{"compound": "wolframite-type scandium orthotantalate", "space_group": "P2/c, no. 13", "method": "DFT-PBE", "atomic volume [A^3/atom]": 12.0}
{"compound": "SSeSn", "space_group": "I41md, no. 109", "system": "neutral V_S defect, pure-element reservoirs, 24-atom supercell", "method": "DFT-PBEsol", "energy of formation [eV]": 1.41}
{"compound": "AuITe2", "space_group": "Pmma, no. 51", "method": "LAK", "atomic volume [A^3/atom]": 34.5, "experiment": "volume = 30.24 Å³/atom (diffraction)"}
{"compound": "ordered Al0.5Ga0.5Sb", "space_group": "P3m1, no. 156", "method": "PET-OMAD-S (machine-learned potential)", "second-order elastic constant C44 [GPa]": 22.65, "Voigt-Reuss-Hill Poisson ratio ν_VRH": 0.271, "longitudinal sound velocity vl (polycrystalline) [km/s]": 4.136, "polycrystalline transverse sound velocity [km/s]": 2.319, "elastic Debye temperature θD [K]": 250.7}
{"compound": "hafnium vanadium oxide (HfVO4)", "space_group": "Cmmm, no. 65", "system": "(010) slab, 13.3 Å thick layer", "method": "revPBE", "density of states within about 0.2 eV of the Fermi energy [states/eV per atom]": 0.432, "max. atomic spin moment ms [Bohr magnetons]": 1.136}
{"compound": "SiGe", "space_group": "P3m1", "system": "P substituting for Ge (site 1 of 3), 1 in 12", "method": "DFT-r2SCAN", "remark": "doubtful: it includes the strain energy of another functional's geometry", "substitution energy E_sub [eV]": 0.36}
{"compound": "niobium hemicarbide", "space_group": "Pnma, no. 62", "system": "(100) slab, 10.9 Å thick layer", "method": "DFT-r2SCAN", "density of states within about 0.2 eV of the Fermi energy [states/eV per atom]": 0.596}
{"compound": "N8O6Sc3Si6Y", "space_group": "Cm, no. 8", "method": "DFT-PBEsol", "hole eff. mass (directional harmonic avg.) [mₑ]": 1.696}